DFT results

We ran AMSET without the carriers' screening of phonons (r²SCAN's bands fitted to HSE06's, with spin-orbit coupling) on chalcopyrite MgSnP2 and found that its hole mobility at 600 K (AMSET) is 28 cm²/(V s), its (S²σ)_max for hole doping (AMSET, T = 600 K) is 27.7 μW/(cm K²), its S (AMSET, p = 10¹⁹ cm⁻³, T = 600 K) is 443 μV/K, its peak p-type ZT at 600 K with an assumed lattice thermal conductivity is 0.84, its second-best-axis μp at 600 K computed with AMSET is 27 cm²/(V s) and its 1/τ_POP (holes, pure crystal, 600 K) is 78.6 per ps.

When Zn2TiON2 (P2_1) is calculated with r²SCAN, the ΔHf is -1.3 eV/atom.

When a (101)-oriented MnFe2Ge2 surface (Pmma) is calculated with r²SCAN, the γ_surf is 1.4 J/m2.

When Ba3Nb2S7 (I4/mmm) is calculated with r²SCAN, the shear modulus is 37 GPa and the E-modulus is 95 GPa.

When YRe2SiC (C2/m) is calculated with r²SCAN, the volume per atom is 16 Å3/atom.

We ran HSE06 on orthorhombic CaZrO3 (Pnma) and found that its volume per atom is 13 Å3/atom. Measurements on it find a volume of 12.87 Å³/atom (diffraction).

We ran r²SCAN on Ca2NiGaO5 (Ima2) and found that its volume per atom is 12 Å3/atom.

When Ag2GeTeO6 (R3) is calculated with r²SCAN with the gap of HSE06, with independent particles, the largest principal static electronic refractive index n(0) is 2.02 and the effective single-oscillator energy is 7.5 eV.

When Pd2CuBe (P4/mmm) is calculated with anisotropic Eliashberg theory in r²SCAN, the anisotropic Eliashberg Tc (r2SCAN, with any spin-orbit correction) is 0.0 K.

We ran r²SCAN on CsPtHg3 (Pm-3m) and found that its ΔHf is -0.4 eV/atom.

When Th4SiAs3 (P2/c) is calculated with r²SCAN, the bulk resistivity at room temperature is 22 micro-ohm cm.

We ran r²SCAN+rVV10 on Ag2Cu2TiS4 (I-42m) and found that its ΔHf is -0.7 eV/atom.